First-principles data

[DFT (PBEsol)] Sn4SSe2Te (space group Pmm2, No. 25), -2% biaxial strain in the (001) plane: atomic volume = 26.2 Å³/atom
[DFT (PBE)] GdYP2 (space group R-3m, No. 166): atomic volume = 23.2 Å³/atom
[PBE+D3(BJ)] TaMo3S8 (space group Imm2, No. 44), -1% uniaxial strain along [001]: atomic volume = 17.5 Å³/atom
[DFT (PBEsol)] Hg2Zn2SeSTe2 (space group P3m1, No. 156), +3% uniaxial strain along [0001]: atomic volume = 27.9 Å³/atom
[DFT (PBEsol)] Hf2ZrTiO8 (space group P2/m, No. 10), +0.5% uniaxial strain along [001]: atomic volume = 11.9 Å³/atom
[MS2] HfZr (space group P-6m2): atomic volume = 22.3 Å³/atom
[PET-MAD-S 1.6 (machine-learned potential)] CoNiSi4 (space group R-3m, No. 166), +2% biaxial strain in the (10-10) plane: atomic volume = 13.0 Å³/atom
[PBE+D3(BJ)] WMo2ReS8 (space group Imm2, No. 44), +1.6% biaxial strain in the (010) plane: atomic volume = 17.6 Å³/atom
[DFT (r2SCAN)] CdHgSSe (space group P3m1, No. 156): atomic volume = 27.5 Å³/atom
[DFT (PBE)] Pt2PdNiSi4 (space group Pm, No. 6): atomic volume = 14.6 Å³/atom
[PET-OMAD-S (machine-learned potential)] Au3Ag3Sn2 (space group Pmm2, No. 25), +1.6% uniaxial strain along [010]: atomic volume = 18.8 Å³/atom
[DFT (PBEsol)] ordered Ge0.5Si2.5N4 (space group I-4, No. 82), +4.5% biaxial strain in the (100) plane: atomic volume = 10.3 Å³/atom
[MACE-MPA-0 (machine-learned potential)] ecandrewsite (ZnTiO3), -1.2% biaxial strain in the (11-20) plane: atomic volume = 10.6 Å³/atom
[DFT (PBE)] W2MoS6O3 (space group Cmmm, No. 65): atomic volume = 23.2 Å³/atom
[DFT (PBEsol)] TaNbCo6 (space group P-6m2), +3.6% uniaxial strain along [1-100]: atomic volume = 11.7 Å³/atom
[DFT (PBEsol)] Nb2MoSi6 (space group C222, No. 21), -0.75% biaxial strain in the (001) plane: atomic volume = 13.8 Å³/atom
[PET-OMAD-S (machine-learned potential)] cubic LaAlO3, at 2 GPa: atomic volume = 10.8 Å³/atom; vs lab value: LaAlO3 (Pm-3m) at ambient pressure: volume 11.08 Å³/atom (diffraction)
[DFT (PBEsol)] In2Co3Ni3C2 (space group P-4m2, No. 115): atomic volume = 11.0 Å³/atom
[WC] Pt2ReGa (space group Fm-3m, No. 225): atomic volume = 15.1 Å³/atom
[DFT (r2SCAN)] body-centered cubic Co: atomic volume = 11.1 Å³/atom; vs lab value: Co (Fm-3m): volume 11.13 Å³/atom (diffraction)
[DFT (PBE)] open-framework Si (Si24), at 6 GPa: atomic volume = 20.6 Å³/atom; vs lab value: Si (Fd-3m) at ambient pressure: volume 20.02 Å³/atom (diffraction)
[optB88-vdW] PtPdSi (space group P63/mmc, No. 194): atomic volume = 14.9 Å³/atom
[PBEsol+D3(BJ)] wurtzite ZnSe: atomic volume = 21.7 Å³/atom; vs lab value: volume 22.39 Å³/atom (diffraction)
[DFT (PBEsol)] La2ScAlO6 (space group I4/m), +1% uniaxial strain along [100]: atomic volume = 11.9 Å³/atom
[DFT (PBE)] PbNdZnTaO6 (space group F-43m, No. 216), at 10 GPa: atomic volume = 12.4 Å³/atom
[DFT-LDA] AsSc3SeTe5 (space group Cm, No. 8): atomic volume = 24.1 Å³/atom
[DFT (PBEsol)] RbKNb2O6 (space group P4/mmm, No. 123), +1.6% uniaxial strain along [001]: atomic volume = 13.0 Å³/atom
[DFT-LDA] AgNO3 (space group R3m, No. 160): atomic volume = 11.1 Å³/atom; vs lab value: AgNO3 (Pbca): volume 12.97 Å³/atom (diffraction)
[DFT (PBE)] Na5Ni9As7 (space group P-6, No. 174): atomic volume = 15.3 Å³/atom
[GFN1-xTB (tight binding)] InGa5P5As (space group P3m1, No. 156), -1% uniaxial strain along [0001]: atomic volume = 23.0 Å³/atom
[DFT (PBEsol)] ordered Ta0.5Nb0.5Se4 (space group P422, No. 89), +0.8% biaxial strain in the (001) plane: atomic volume = 22.4 Å³/atom
[MACE-MPA-0 (machine-learned potential)] ScIn2GaO6 (space group R3, No. 146), +3% biaxial strain in the (0001) plane: atomic volume = 12.4 Å³/atom